Calculated properties

Cu2Cd2Ca3As4 (P-3m1), ε_biax = -2.25% in the (11-20) plane, all other strains zero by PBEsol (remark: without LO-TO splitting) -> ω_max(Γ) 246 cm⁻¹
thortveitite-type Sc2Ge2O7 (C2/m) by PBEsol (remark: without LO-TO splitting) -> ω_max(Γ) 992 cm⁻¹
LaAuSi (P63/mmc) by PBEsol (remark: without LO-TO splitting) -> ω_max(Γ) 289 cm⁻¹
Hf2YN3 (I4/mmm) by r²SCAN (remark: without LO-TO splitting) -> ω_max(Γ) 520 cm⁻¹
XeF2 (I4/mmm), at 2 GPa by r2SCAN+D3(BJ) (remark: without LO-TO splitting) -> ω_max(Γ) 495 cm⁻¹
NaLiAu2F8 (C2/m), +3.6% biaxial strain in the (001) plane by r²SCAN (remark: without LO-TO splitting) -> ω_max(Γ) 595 cm⁻¹
VMgO3 (Cmcm), uniaxial strain ∥ [001]: -1% by PBEsol (remark: without LO-TO splitting) -> ω_max(Γ) 980 cm⁻¹
trigonal NbLiO3, +1% isotropic strain within the (0001) plane by r²SCAN (remark: without LO-TO splitting) -> ω_max(Γ) 885 cm⁻¹ [experiment: unstrained NbLiO3 (R-3): highest zone-centre phonon 738 cm⁻¹ (powder, Raman scattering)]